Calculated properties

PBEsol gives BaYAgS3 in Cmcm, #63 a directionally averaged long-wavelength refractive index of 2.601.
HSE06 predicts that HfPb2 in P2_1/m, #11 has a density of states within about 0.4 eV of the Fermi energy of 0.365 states/eV per atom.
r2SCAN predicts that KInTe2 in I4/mcm, #140 has a volume per atom of 35.2 A^3/atom. Experiment gives KInTe2 (I4/mcm) a volume of 33.78 Å³/atom (296 K, diffraction).
HSE06 predicts that LaYHgZn in F-43m has a ΔHf of -0.46 eV atom⁻¹.
r2SCAN+D3(BJ) predicts that Mg2Al2Se3Te2 in P-3m1 has a directionally averaged hole effective mass (harmonic mean) of 0.699 m_e.
PET-OMAD-S (machine-learned potential) predicts that Cs3Ag3As2 in R-3m, #166 has a bulk elastic modulus of 20 GPa.
PBEsol+U predicts that CuAgB2S4 in I-4, #82 has a theoretical energy band gap of 1.94 eV.
PBEsol gives BaAuSiGe2 in I4mm, #107 a density of states within about 0.2 eV of the Fermi energy of 0.242 states/eV per atom, a ħω_p (directional average) of 4.962 eV, a free-carrier plasma energy in the ab plane of 5.799 eV, a ħω_p,c of 2.570 eV, a ρ0λ averaged over transport directions of 18.71 10⁻¹⁶ Ω m² and a bulk resistivity × MFP, basal plane of 14.00 10⁻¹⁶ Ω m².
PBEsol gives CaNiIn2 in Cmcm, #63 a density of states within about 0.4 eV of the Fermi energy of 0.472 states/eV per atom.
LDA gives Ti6Zn4AlCd in C2/m, #12 (remark: doubtful) a total magnetic moment per atom of 0.00 μB per atom.
r2SCAN gives NaInHfF6 in P312, #149 (remark: without LO-TO splitting) an ω_max(Γ) of 577 cm-1.
MACE-MPA-0 (machine-learned potential) predicts that ZrIr2Ga in I4/mmm, #139 has a volume per atom of 16.0 A^3/atom.
PET-OMat-S (machine-learned potential) predicts that Sn4STe3 in C2/m, #12 (remark: without LO-TO splitting) has an ω_max(Γ) of 144 cm-1.
PET-OMat-S (machine-learned potential) gives CaAuLi in Imm2 (at 3 GPa) a lowest ω_opt(Γ) (< 0 if imaginary) of 56.45 cm-1.
HSE06 predicts that TeSeO4 in Ima2, #46 has a volume per atom of 16.2 A^3/atom. As measured, TeSeO4 (P1) has a volume of 15.14 Å³/atom (diffraction).
HSE06 gives Ga2B3As3Sb2 in Imm2, #44 a volume per atom of 18.9 A^3/atom.
PBEsol predicts that Nb5Ir in Cmmm, #65 (at the lattice parameters of V5Ir) has a density of states within about 0.2 eV of the Fermi energy of 0.586 states/eV per atom.
TASK gives Ga3Al2N4P in Cm, #8 a theoretical minimum vertical band gap of 1.555 eV.
PBEsol gives TaWSi2C4 in P3m1 a bulk elastic modulus of 226 GPa.
LDA+SOC predicts that GaAl3N3As in P3m1, #156 has a theoretical energy band gap of 0.00 eV.
r2SCAN gives BaPt4Cd in F-43m, #216 a lowest ω_opt(Γ) (< 0 if imaginary) of 60.09 cm-1.
MACE-MPA-0 (machine-learned potential) gives MnCo7 in P4/mmm a ΔHf of 0.02 eV atom⁻¹.
GFN1-xTB (tight binding) gives Cu2ZnBr4 in P-42m, #111 a lowest ω_opt(Γ) (< 0 if imaginary) of 57.65 cm-1.
r2SCAN predicts that Cd2AlPN4 in Pmn2_1, #31 has a me* of 0.29 m_e.